When Li2CoCl4 [Cmmm] (-1.5% biaxial strain in the (001) plane) is calculated with DFT (PBE), the largest local spin magnetic moment μ$_{spin}$ is 2.514 μ_B, the strain-induced change in total energy is 1.698 meV per atom and the average in-plane normal stress (+ tensile, − compressive) is -0.820 GPa. When unstrained Li2CoCl4 (Cmmm) is measured, the ordered moment is 2.1 μB (for Co, 1.5 K, zero-field neutron powder diffraction).
When rhombohedral TaTiCSi [R3m] is calculated with r2SCAN meta-GGA, the length of lattice vector a is 3.070 Å, the lattice constant c is 19.89 Å, the density is 8.250 g/cc and the mean nearest-neighbor separation is 2.286 Å.
We ran HSE06@PBE on NaCaLaI6 [P312] (remark: doubtful) and found that its computed minimum direct band gap is 6.082 eV.
When hexagonal NbVC$_{2}$ [P-6m2] (-1.5% biaxial strain in the (0001) plane) is calculated with MACE-MPA-0 (machine-learned potential), the strain-induced change in total energy is 7.092 meV per atom and the average in-plane normal stress (+ tensile, − compressive) is -7.437 GPa.
We ran DFT (PBEsol) on a sheet of In2TeSe (-1% biaxial strain in its plane) and found that its VBM depth below vacuum is 5.22 eV.
When rock-salt LiH (-3% uniaxial strain along [110]) is calculated with DFT (PBE), the strain-induced change in total energy is 2.628 meV per atom and the axial stress under uniaxial loading (tensile positive) is -3.147 GPa.
When tetragonal ZnSnO$_{2}$ [P4/nmm] is calculated with rev-vdW-DF2, the atomic volume is 17.1 Å3/atom.
When hexagonal Pt$_{2}$SrBaO$_{6}$ [P-6m2] is calculated with MACE-MPA-0+D3(BJ) (machine-learned potential), the atomic volume is 15.0 Å3/atom.
When Au2Pb [Fd-3m] (+2% biaxial strain in the (001) plane) is calculated with revPBE, the average in-plane normal stress (+ tensile, − compressive) is 1.140 GPa.
We ran DFT-LDA on orthorhombic Ir$_{2}$ReYSi$_{2}$ [Cmmm] and found that its computed band gap is 0.00 eV.
When tetragonal Fe$_{2}$Sr$_{2}$O$_{5}$ [P4/mmm] (spins ferromagnetic) is calculated with DFT (PBE), the net spin moment is 0.79 Bohr magnetons per atom.
When high quartz (SiO$_{2}$) is calculated with r2SCAN meta-GGA, the length of lattice vector a is 5.062 Å, the lattice constant c is 5.544 Å, the density is 2.433 g/cc, the mean nearest-neighbor separation is 1.609 Å and the minimum pair distance r$_{min}$ around Si sites is 1.609 Å. As measured, SiO2 (P6222) has a = 4.999, c = 5.457 Å (high quartz) and a density of 2.533 g/cm³ (high quartz (hexagonal, called α in source), high-temperature form).
We ran DFT (PBEsol) on tetragonal Sr$_{2}$AsF [P4/mmm] (remark: without LO-TO splitting) and found that its top zone-centre optical mode is 238 cm-1.
We ran MACE-MPA-0 (machine-learned potential) on Cu2SnGeO4 [P-3m1] and found that its E$_{f}$ is -1.03 eV atom⁻¹.
We ran PBE+D3(BJ) on 1T-HfSe$_{2}$ (-1% biaxial strain in the (0001) plane) and found that its strain-induced change in total energy is 2.284 meV per atom and its average in-plane normal stress (+ tensile, − compressive) is -1.480 GPa.
We ran DFT (PBE) on tetragonal NiFe$_{2}$ [I4/mmm] (+0.8% biaxial strain in the (001) plane) and found that its computed band gap is 0.00 eV.
We ran r2SCAN meta-GGA on Ti3C2F [P-4m2] (+3.38% shear strain between [100] and [001]) and found that its near-Fermi-level density of states (DOS, window half-width ≈ 0.2 eV) is 0.741 states/eV per atom, its strain-induced change in total energy is 2.089 meV per atom and its σ$_{shear}$ is 1.613 GPa.
We ran PBEsol+U on trigonal CdZn$_{2}$Mg$_{3}$S$_{3}$Se$_{3}$ [P31m] (-1.2% uniaxial strain along [0001]) and found that its m$_{h}$* (harmonic average over directions) is 0.369 m_0.
We ran revPBE+D3(BJ) on monoclinic Al$_{4}$GaBN$_{6}$ [Cm] (remark: doubtful: it includes the strain energy of another functional's geometry) and found that its E$_{f}$ is -1.04 eV atom⁻¹.
When Pb₄SSeTe₂ [Pmm2] (+0.8% equibiaxial strain in (010)) is calculated with PET-OMAD-S (machine-learned potential), the strain-induced change in total energy is 1.510 meV per atom and the average in-plane normal stress (+ tensile, − compressive) is 0.976 GPa.
We ran HSE06 hybrid DFT on trigonal Cd$_{3}$SeTe$_{2}$ [P3m1] and found that its computed band gap is 1.29 eV.
When Mg5ZnO6 [P2/m] (-3.6% uniaxial strain along [001]) is calculated with DFT (PBE), the atomic volume is 9.5 Å3/atom.
When 4H-Cu (+1.5% uniaxial strain along [11-20], other dimensions held) is calculated with EAM (force field) (remark: without LO-TO splitting), the top zone-centre optical mode is 259 cm-1.
We ran PET-OMAD-S (machine-learned potential) on MgZnAl4O8 [F-43m] (+3.6% biaxial strain in the (001) plane) and found that its atomic volume is 9.8 Å3/atom.
We ran PBEsol+D3 on Ga2SeS [P-6m2] and found that its computed minimum direct band gap is 0.962 eV.
We ran HSE06 hybrid DFT on rutile MoO2 [P42/mnm] and found that its largest local spin magnetic moment μ$_{spin}$ is 1.172 μ_B.
We ran DFT (PBEsol) on monoclinic Ni$_{3}$CoSi$_{2}$ [P2$_{1}$/m] (+3.6% biaxial strain in the (001) plane) and found that its atomic volume is 11.0 Å3/atom.
We ran PET-OMat-S (machine-learned potential) on hexagonal Ga$_{3}$In$_{2}$Ti$_{3}$ [P-6m2] and found that its bulk modulus B$_{0}$ is 78 GPa.
We ran SevenNet-0 (machine-learned potential) on B4Al4NP7 [Cm] (remark: without LO-TO splitting) and found that its top zone-centre optical mode is 800 cm-1.
We ran r2SCAN meta-GGA on monoclinic W$_{4}$S$_{5}$Se$_{3}$ [Pm] (+1% biaxial strain in the (001) plane) and found that its computed band gap is 0.79 eV.
We ran LAK on rhombohedral In$_{2}$PAs [R3m] (+1% uniaxial strain along [11-20]) and found that its atomic volume is 28.4 Å3/atom.
We ran DFT (PBEsol) on tetragonal PtGe$_{3}$Se$_{3}$Te [P4/mmm] (-1% uniaxial strain along [110]) and found that its strain-induced change in total energy is 0.514 meV per atom and its axial stress under uniaxial loading (tensile positive) is -0.699 GPa.